Compound  Space group  Theory  Result  experiment
Na₂MgCo₃O₈  No. 12  r2SCAN+U  minimum Co–O interatomic distance 1.86 Å; minimum Mg–O interatomic distance 2.00 Å; minimum Na–O interatomic distance 2.33 Å  -
Ag₃Sn  No. 139  DFT (r2SCAN)  E_form 0.04 eV per atom  Ag3Sn (Pmmn): formation enthalpy = -18.8 kJ/mol, or -0.0486 eV per atom (extrapolated from measurements at 327 to 427 K, at 298 K, by electromotive force measurements)
Ca2Ag7Al3  P2/m  DFT (r2SCAN)  optical absorption per unit volume of a small spherical particle in water between 400 and 700 nm 31 μm²/μm³; optical absorption per unit volume of a small spherical particle in water between 700 and 1350 nm 3.5 μm²/μm³  -
Sr6BiO8  Fm-3m  DFT (r2SCAN)  elastic constant C11 161 GPa; elastic constant C12 48.2 GPa; elastic constant C44 47.7 GPa  -
Sc₂As  No. 62  DFT (r2SCAN)  net magnetic moment μ 0.33 μB per atom  -
SrLaZn₄  No. 44  DFT (r2SCAN)  mean Bader charge on strontium atoms 1.30 e; mean Bader charge on lanthanum atoms 1.33 e; mean Bader charge on zinc atoms -0.66 e  -
LaScGa6  P4/mmm  DFT (r2SCAN)  mean atoms-in-molecules (AIM) basin volume for La 21.0 Å3; mean atoms-in-molecules (AIM) basin volume for Sc 11.8 Å3; mean atoms-in-molecules (AIM) basin volume for Ga 20.6 Å3  -
CrSiSe₃  No. 148  r2SCAN+rVV10  B/G 1.67; speed of sound (longitudinal) 3.74 km s⁻¹; shear wave velocity 2.16 km s⁻¹; average sound speed v_avg 2.40 km s⁻¹; Debye temperature θD 255 K; minimal lattice thermal conductivity (k_min) 0.57 W m⁻¹ K⁻¹  -
Ta₅Fe  No. 12  DFT (r2SCAN)  net magnetization 0.051 T; spin polarization at the Fermi level -2 %  -
TlSmMo2O8  P4/nnc  DFT (r2SCAN)  B/G 1.77; speed of sound (longitudinal) 4.02 km s⁻¹; shear wave velocity 2.28 km s⁻¹; average sound speed v_avg 2.54 km s⁻¹; Debye temperature θD 303 K; minimal lattice thermal conductivity (k_min) 0.77 W m⁻¹ K⁻¹  -
Ca₄RhPt  No. 15  DFT (r2SCAN)  Drude plasma energy ħΩ_p 2.74 eV; rms band velocity at the Fermi level 4.13 ×10⁵ m/s; ρ0λ product 28.6 ×10⁻¹⁶ Ω m²; ωp,min 2.25 eV; maximum plasma energy ħω_p 3.34 eV; ρ0λ along the best axis 20.4 ×10⁻¹⁶ Ω m²  -
Sm(NO3)3·6H2O  P-1  r2SCAN+rVV10  minimum H–O interatomic distance 0.97 Å; minimum N–O interatomic distance 1.22 Å; minimum Sm–O interatomic distance 2.36 Å  -
Fe(C₃H₆O)₂(SCN)₂  No. 2  r2SCAN+rVV10  E_above_hull 219 meV per atom; atomisation energy per atom 4.53 eV per atom; ρ 1.61 g cm⁻³  -
La₂Mn₃Sb₃O₁₄  No. 12  r2SCAN+U  hole effective mass mh* at 14° from the (100) normal 1.4 m_e; b-axis hole effective mass 3.4 m_e; mh at 14° to [001] 8.2 m_e  -
Ce2Ir3Cu  R-3m  DFT (r2SCAN)  minimum Ir–Cu interatomic distance 2.57 Å; minimum Ce–Ir interatomic distance 2.99 Å  -
TaNb3C4  Cmmm  DFT (r2SCAN)  elastic constant C11 597 GPa; elastic constant C12 132 GPa; elastic constant C13 226 GPa; elastic constant C22 697 GPa; elastic constant C23 132 GPa; elastic constant C33 599 GPa  -